Simulation summary

Within r²SCAN+rVV10, RbMg4Sb3 in P4/mmm is found to have a m*_DOS,e of 0.39 m_e, an electron effective mass in the lightest direction of 0.33 m_e, an electron effective mass in the heaviest direction of 0.59 m_e, an energy of the next band above the CBM at the same k-point, relative to the CBM of 0.93 eV, a DOS effective mass m_d* for holes of 1.60 m_e and an effective hole mass m_h* along the direction of smallest mass of 0.37 m_e.

Within r²SCAN, DyTl in Pm-3m is found to have an enthalpy of formation of -0.45 eV per atom.

Within r²SCAN+rVV10, from the Fermi surface, CrB-type NbB is found to have a ⟨ħω_p⟩ of 4.94 eV.

Experiment gives BiOCl (P4/nmm) a smallest direct gap of 3.5 eV (298 K, optical absorption). tetragonal BiOCl in P4/nmm was studied in HSE06, where its calculated smallest direct gap equals 4.11 eV.

Within PBEsol, harmonic, NiSi2P3 in Imm2 is found to have a minimum PBEsol ω_opt at Γ (< 0 if imaginary) of 131 cm-1, a PBEsol wavenumber of the highest mode at q = 0 with no LO-TO correction of 506 cm-1, a min ω_ph(q) over cell-doubling q (PBEsol, < 0 if imaginary) of 72 cm-1, a PBEsol frequency of the most unstable phonon mode (negative, or 0 if no mode is unstable) of 0 cm-1, a maximum phonon frequency (PBEsol) of 506 cm-1 and a mean vibrational frequency calculated with the PBEsol functional of 305 cm-1.

AlMgAc4Si6 in P63/mmc was studied in r²SCAN, where its TDDFT reflectance at 58.4 nm equals 2.9 %, its TDDFT reflectance at 30.4 nm equals 0.35 %, its TDDFT absorption depth at 58.4 nm equals 16.4 nm, its TDDFT absorption depth at 30.4 nm equals 130.7 nm and its 1/e absorption depth at 30.4 nm normalised to that at 58.4 nm equals 8.0.

Bi3Ni3Ti2Na in Imm2 was studied in r²SCAN, where its mean atomic volume equals 19.0 Å³/atom.

Within r²SCAN, USc2O6 in P-31m is found to have a static dielectric constant κ of 22.5.

AgICl4 in Ibam (element: I) was studied in r²SCAN+D4 with spin-orbit coupling, where its electric field gradient V_zz at the I site equals -174.85 10²¹ V/m², its EFG asymmetry parameter η at I equals 0.02, its quadrupole coupling constant (QCC) of iodine-127 equals 2908.7 MHz and its highest ν_NQR(¹²⁷I) equals 872.6 MHz.

NaSn2Br5 in P21/m was studied in r²SCAN+rVV10 with independent particles and HSE06's gap, where absorption reaches 1 per μm, where its absorption onset (α = 1 μm⁻¹) equals 3.12 eV.

Within r²SCAN+rVV10, from the optical spectrum, KBi in P4/mmm is found to have a plasma frequency of the Drude term of 6.49 eV.

When Ga2IrLi (Fm-3m) is measured, the volume is 13.53 Å³/atom (diffraction). Within r²SCAN, Ga2IrLi in Fm-3m is found to have a mean atomic volume of 13.7 Å³/atom.

Within r²SCAN, InMg2Y in P4/mmm is found to have an electrical resistivity of a square nanowire 8 nm wide at room temperature (r2SCAN) of 28.2 μΩ·cm.

LiZr3C2O2 in R-3m was studied in r²SCAN, where its crystallographic density D_x equals 5.82 g/cm³, its energy above the lowest-energy combination of other phases equals 28 meV/atom, its cohesive energy of the solid equals 6.93 eV per atom and its DOS(E_F) equals 0.11 per eV per atom.

Experimentally, NiLu (Pnma) has a formation enthalpy of -94.59 kJ/mol (powder, high-temperature direct synthesis calorimetry). Within r²SCAN, NiLu in Pnma is found to have an enthalpy of formation of -0.45 eV per atom.

CdBe4Pd in F-43m was studied in r²SCAN, where its ρ(300 K) equals 9.1 μΩ·cm.

ScBr3 in P63/mmc was studied in HSE06+D3, where its mean atomic volume equals 33.2 Å³/atom.

Within r²SCAN, AlCuP4 in P43 is found to have an ion-clamped dielectric constant of 10.44, a lowest zone-centre optical mode frequency of 66 cm-1 and a highest zone-centre phonon wavenumber with the longitudinal-optical (LO) correction of 483 cm-1.

Within mBJ, SrTiN2 in P4/nmm is found to have a calculated E_g^dir − E_g (mBJ) of 0.00 eV.

Within r²SCAN+U, CoMnO2 in P3m1 is found to have a mean atomic volume of 12.6 Å³/atom.

Within PBE, PdMgLi in Pnma (wavelength: 633, thickness: 10) is found to have a C*_ab of 10, a total solar absorptance of a smooth, flat surface of 24 %, a T_vis (daylight, 10 nm thick film) of 46 %, a width of the photon-energy range with indefinite permittivity of 0.00 eV and a reflectance difference between polarizations at 633 nm of 6 points.

Within rev-vdW-DF2, NbO3CN in Pc is found to have a crystallographic density D_x of 3.08 g/cm³ and an energy above the lowest-energy combination of other phases of 206 meV/atom.

Within r²SCAN, of the electrons alone, at long wavelengths, LuBO3 in Cmcm is found to have a refractive index n of 1.793 and a refractive index anisotropy (Δn) of 0.064.

Mg2HgCd in Pmm2 was studied in PBEsol, where its 300 K nanowire resistivity for a square cross section 8 nm on a side equals 16.5 μΩ·cm.